DFT results

NaCl-type HgSe | r²SCAN | V/N: 24 Å³ per atom; vs measured: HgSe (F-43m): volume = 27.98 Å³/atom (diffraction)
tetragonal Pb3O4 | r²SCAN | V/N: 19 Å³ per atom; vs measured: volume = 18.20 Å³/atom (293 K, diffraction)
Ca2Ru1.5Sb0.5O7 [No. 227], statistically disordered mixed crystal | r²SCAN | V/N: 12 Å³ per atom
Sr0.1Ca0.9WO4 [No. 88], statistically disordered mixed crystal | r²SCAN | V/N: 13 Å³ per atom
SrZnAs0.5Sb0.5F [No. 129], statistically disordered mixed crystal | r²SCAN | V/N: 21 Å³ per atom
LT-ZrMo2O8 | r²SCAN | V/N: 18 Å³ per atom; vs measured: volume = 17.87 Å³/atom (diffraction)
Sr0.65Ca0.35WO4 [No. 88], statistically disordered mixed crystal | r²SCAN | V/N: 14 Å³ per atom
Bi1.917Cr0.083Te3 [No. 166], statistically disordered mixed crystal | r2SCAN+rVV10 | V/N: 35 Å³ per atom
Cu2ZnSiS4 [Pc] | r²SCAN | V/N: 18 Å³ per atom; vs measured: Cu2ZnSiS4 (Pmn21): volume = 18.26 Å³/atom (296 K, diffraction)
tavorite-type Fe(SO4)F [No. 15] | r2SCAN+U | V/N: 12 Å³ per atom
MoS0.486Se1.514 [No. 160], statistically disordered mixed crystal | r2SCAN+rVV10 | V/N: 20 Å³ per atom
UPS [P4/nmm] | r²SCAN | V/N: 20 Å³ per atom; vs measured: volume = 19.34 Å³/atom (diffraction)